formula  symmetry  case  functional  remark  result  lab value
InTe  P63/mmc  sheet, 1 layer  HSE06@PBE  -  computed smallest direct gap 2.226 eV  InTe (P63/mmc): band gap = 2.1 eV (film, 1 layer, scanning tunnelling spectroscopy)
In2GaAsSb2  P3m1  Al substituting for In (next to 3 As and 1 Sb), 1 in 8  DFT-LDA  -  substitution energy -0.23 eV  -
trigonal MoSTe  P3m1  -  rVV10  -  lattice constant a 3.401 Å; lattice constant c 26.63 Å  -
auricupride (Cu3Au)  -  (111) surface, 12.9 Å film  r2SCAN meta-GGA  -  density of states within about 0.2 eV of the Fermi level 0.255 states/eV per atom  -
CoNiIn2  P4/mmm  -  DFT-LDA  -  lattice constant a 3.041 Å; lattice constant c 6.184 Å; density 10.09 g/cm³; mean distance to the nearest neighbour 2.645 Å; shortest distance between two atoms 2.642 Å  -
rutile-type silicon(IV) oxide  -  neutral missing O atom (VO), 24-atom cell, O-rich  revPBE+D3(BJ)  doubtful: it includes the strain energy of another functional's geometry  formation energy 6.45 eV  -
orthorhombic In2Al2PAs3  Amm2  -  DFT (PBEsol)  -  shear modulus (Hill average) 33.61 GPa; Young's modulus (Hill average) 86.34 GPa; energy of mixing from In4PAs3 and Al4PAs3 in the Amm2 structure 11.17 meV/atom; Poisson's ratio (Hill average) 0.284; Vickers hardness (empirical estimate) 5.076 GPa; longitudinal speed of sound in a polycrystal 4.960 km/s  -
orthorhombic Al4PAs2Sb  Pmm2  neutral missing Sb atom (VSb), 32-atom cell  r2SCAN meta-GGA  -  net spin moment of the cell 0.999 μB  -